TaW2Mo2C5 [P3m1] (P3m1 order with 7% unlike pairs) was studied in GGA-PBEsol, where its mean atomic volume equals 10.4 Å3/atom. monoclinic WMo3S8 (tungsten molybdenum sulfide) [No. 8] (+1% uniaxial strain along [010]) was studied in PBE+D3(BJ), where its mean atomic volume equals 17.3 Å3/atom. orthorhombic Pb2SSe [No. 38] was studied in r2SCAN+rVV10, where its harmonic mean of the directional hole effective masses equals 0.237 m0. A two-dimensional structure of Sb8Se6Te5S was studied in HSE06@PBE, where its calculated band gap E_g equals 0.90 eV. CdHg4ZnS6 [Cm] was studied in Stillinger-Weber (force field), where its G_Hill equals 26.17 GPa, its isotropic Young's modulus in the Voigt–Reuss–Hill (VRH) scheme equals 69.50 GPa, its polycrystalline Poisson's ratio ν (Hill average) equals 0.328, its polycrystalline P-wave velocity equals 3.900 km/s, its aggregate shear-wave velocity V_S equals 1.973 km/s and its Debye characteristic temperature from elastic data equals 227.9 K. Hf3ZrN2 [Cc] was studied in r²SCAN (remark: doubtful: it includes the strain energy of another functional's geometry), where its ΔE relative to the Amm2 configuration equals -0.097 meV/atom. tetragonal Pb2CGe [No. 115] was studied in PET-OMAD-S (machine-learned potential), where its G_Hill equals 19.50 GPa, its isotropic Young's modulus in the Voigt–Reuss–Hill (VRH) scheme equals 52.57 GPa, its elastic stiffness constant C11 equals 85.10 GPa, its elastic stiffness constant C12 equals 39.49 GPa, its elastic stiffness constant C13 equals 48.46 GPa and its elastic stiffness constant C33 equals 76.49 GPa. orthorhombic TaNb3As2Bi2 [No. 25] (+1.5% uniaxial strain along [001]) was studied in GGA-PBEsol, where its unit cell dimension a equals 3.560 angstrom, its b lattice parameter equals 3.582 angstrom, its c equals 12.48 angstrom, its mass per unit volume equals 10.72 g/cm³, its ⟨d_NN⟩ equals 2.693 angstrom and its shortest Nb nearest-neighbour distance equals 2.634 angstrom. Within GGA-PBE, monoclinic Hf3ZrO8 (hafnium zirconium oxide) [No. 12] (-2% biaxial strain in the (001) plane) is found to have a mean atomic volume of 12.4 Å3/atom. Within MACE-MPA-0 (machine-learned potential), cubic Rb2S (-1% biaxial strain in the (001) plane) is found to have a mean atomic volume of 39.3 Å3/atom. Measurements on unstrained Rb2S (Fm-3m) find a volume of 37.31 Å³/atom (diffraction). orthorhombic TiTaNbN3 (titanium tantalum niobium nitride) [No. 44] was studied in PET-MAD-S 1.6 (machine-learned potential) (remark: without LO-TO splitting), where its highest-frequency Γ mode without LO–TO splitting equals 577 cm^-1. Within PBE0, trigonal Pb4HgSnTe6 (lead mercury tin telluride) [No. 164] is found to have a calculated band gap E_g of 1.01 eV. Within GGA-PBEsol, hexagonal ZrFe6Si6 (zirconium iron silicide) [No. 191] is found to have a D(E) averaged from about 0.4 eV below to about 0.4 eV above E_F of 1.142 states/eV per atom and a largest local magnetic moment (spin contribution) of 1.276 μ_B. Within Stillinger-Weber (force field), Hg5S3Se2 [I-4m2] is found to have a K_0 of 61 GPa. Within GGA-PBE, HfCoNiSi2 [I-4m2] (-3% uniaxial strain along [001]) is found to have a mean atomic volume of 13.4 Å3/atom. Within GGA-PBE, CaCu5-type Cu5Sr (+3% biaxial strain in the (0001) plane) is found to have a D(E) averaged from about 0.2 eV below to about 0.2 eV above E_F of 0.427 states/eV per atom, a strain energy E_s of 9.930 meV/atom and a half-trace of the in-plane stress tensor (compression negative) of 3.086 GPa.